Simulation summary

SevenNet-0 (machine-learned potential) predicts that HfZrC2O8 (I-4m2, No. 119) (external pressure of 6 GPa) has an average volume per atom of 9.4 Å3/atom. PBE+D3 predicts that LiBaGaP2 (I-4m2) (-1% uniaxial strain along [001]) has an average electron effective mass of 0.32 m_0. When MnNi2Sb (Fm-3m) is measured, the saturation moment per atom is 0.805 μB (low-temperature magnetization). LDA predicts that MnNi2Sb (P42/mmc, No. 131) (remark: not the ground state) has a net spin moment of 1.00 μB per atom. mBJ gives OsSnO (Pmn21, No. 31) (remark: doubtful) a directional harmonic mean hole mass ⟨1/mh*⟩⁻¹ of 3.048 m_0. PBE gives LiBSe2 (Cm) (at 20 GPa) an average volume per atom of 14.1 Å3/atom. PBE+D3(BJ) gives ordered In0.5Ga0.5Te (P-6m2, No. 187) an average volume per atom of 32.4 Å3/atom. PBEsol predicts that GaSn3 (Fm-3m) (at 3 GPa) has an average volume per atom of 23.5 Å3/atom. As measured, MgSiN2 (Pna21) has a smallest direct gap of 6.35 eV (film, optical transmittance). PBE predicts that orthorhombic MgSiN2 (+1% [100] uniaxial strain) has a computed lowest direct band-gap energy E_dir of 4.355 eV.